Simulation summary

InScKCsCl₆ (R3, No. 146) by MACE-MPA-0 (machine-learned potential) → bulk elastic modulus 16 GPa
Ni₂La₂GeSi (P6̄m2, No. 187) by MGGAC → calculated energy gap 0.0 eV
Cu₂LaMg (Fm3̄m, No. 225), +1.2% biaxial strain in the (111) plane by HSE12s → lowest optical-branch frequency at the BZ center (negative for an imaginary mode) 61.74 cm^-1
Ni₃Ti₄ (P6/mmm, No. 191) by SCAN → average DOS within approximately ±0.2 eV of the Fermi level 0.962 states/eV per atom
Rb₂CsAs (Fm3̄m, No. 225) by HSE06 → V/N 40 Å3/atom
InAuMg (F4̄3m, No. 216), on the lattice of MgPtIn by r2SCAN → average distance from each atom to its closest neighbor 2.736 Å, mean distance between the gold site and the 8 closest atoms 2.736 Å
Mg2HgZn2Se5 (R3m), +3% uniaxial strain along [11-20] by r2SCAN → lowest optical-branch frequency at the BZ center (negative for an imaginary mode) 20.46 cm^-1
Mg₂NaRbP₂ (P4mm, No. 99) by PET-MAD-S 1.6+D3(BJ) (machine-learned potential) → V/N 24 Å3/atom
CsCl-type ruthenium aluminide, -3% uniaxial strain along [111] by PBEsol → V/N 13 Å3/atom [measured: unstrained RuAl (Pm-3m): volume 13.39 Å³/atom (diffraction)]
AlZn₂MgCa (I4̄m2, No. 119) by r2SCAN+D4 → average DOS within approximately ±0.2 eV of the Fermi level 0.459 states/eV per atom
GaInY₂Se (Cm, No. 8) by LDA → average DOS within approximately ±0.4 eV of the Fermi level 0.246 states/eV per atom
TiSiC₂ (P4̄m2, No. 115), +2% uniaxial strain along [001] by MACE-MPA-0 (machine-learned potential) (remark: without LO-TO splitting) → highest phonon wavenumber at q = 0 (without LO–TO splitting) 647 cm^-1
ZrHfPb₂O₆ (R3, No. 146) by r2SCAN → longitudinal wave speed cL in a polycrystal 3.000 km s⁻¹, polycrystalline transverse sound velocity 1.765 km s⁻¹, elastic Debye temperature θD 224.5 K
Sn₂WNb₃ (Amm2, No. 38) by LAK → average DOS within approximately ±0.2 eV of the Fermi level 0.440 states/eV per atom
CaAl2B2O7 (R32) by MACE-MPA-0 (machine-learned potential) → V/N 13 Å3/atom
Ca3Pb6BiSb2 (C2/m), on the lattice of Ca3In6BiSb2 by HSE06 → calculated energy gap 0.0 eV